With GFN1-xTB (tight binding), we obtain for 3C-SiC (space group F-43m, #216) (uniaxial strain ε = +2% along [001]) a lowest optical phonon frequency at Γ (imaginary shown as negative) of 676.5 1/cm. With PBE, we obtain for shandite-type Ni3Tl2S2 a theoretical band gap E_g of 0.00 eV. With r2SCAN, we obtain for CuScCl4 (space group P2/m, #10) (remark: doubtful) an effective mass of electrons of 1.78 mₑ. Calculations on PbSiGe2 (space group Pmm2, #25) (under +2.25% shear between [100] and [001]) with PBEsol yield an average nearest-neighbor distance of 2.508 Å, a shortest Pb–X distance (X in the first shell) of 2.639 Å and a distance from Pb to its farthest first-shell neighbor of 2.688 Å. Calculations on SnGeO4 (space group I-4m2, #119) (uniaxial strain ε = +2.4% along [001]) with PBE yield an avg. transverse strain ε_T of -0.816 %. With PBE+D3, we obtain for CdSn3Cu2O6 (space group P4mm) a density of states within about 0.4 eV of the Fermi energy of 0.247 states/eV per atom and a spin polarization ratio near the Fermi energy of -7.94 %. With MACE-MPA-0 (machine-learned potential), we obtain for SrMg2Sb2 (space group P-3m1, #164) a cell volume per atom of 30.7 Å^3/atom. Measurements on it find a volume of 29.96 Å³/atom (diffraction). Calculations on Cd3HgZn2Te6 (space group P3m1, #156) (pressure: 4.5 GPa) with BLYP yield an effective mass of electrons of 0.07 mₑ. Calculations on SnZrS2 (space group R-3m, #166) (pressure: 1 GPa) with LDA (VWN) yield a density of states within about 0.2 eV of the Fermi energy of 0.562 states/eV per atom and an average Fermi velocity of 5.447 10⁵ m/s. With r2SCAN+D3(BJ), we obtain for B4 MgO (biaxial ε_∥ = -2%, (10-10) plane) an energy difference ΔE with respect to the unstrained lattice of 4.565 meV/atom and a direction-averaged in-plane stress σ_ip (positive for tension) of -2.786 GPa. With r2SCAN, we obtain for CsCl-type CoSi (space group Pm-3m) a density of states within about 0.2 eV of the Fermi energy of 0.283 states/eV per atom, an average Fermi velocity of 4.441 10⁵ m/s, a spin polarization ratio near the Fermi energy of -33.16 % and a largest atomic spin magnetic moment of 1.001 μ_B. Calculations on CuP2SbSe6 (space group C2, #5) with MACE-MPA-0+D3(BJ) (machine-learned potential) yield a lowest optical phonon frequency at Γ (imaginary shown as negative) of -64.01 1/cm. With LDA, we obtain for Pb5S4Se (space group Immm, #71) a cell volume per atom of 25.0 Å^3/atom. Calculations on WPtS4 (space group P2/m, #10) with optB86b-vdW yield a density of states within about 0.2 eV of the Fermi energy of 0.458 states/eV per atom. Calculations on Co16GeP5 (space group P-1, #2) with PBE yield a formation energy of -0.34 eV atom⁻¹. With PW91, we obtain for Cd4Zn4STe7 (space group Cm, #8) (biaxial ε_∥ = +2%, (100) plane) a theoretical band gap E_g of 0.56 eV.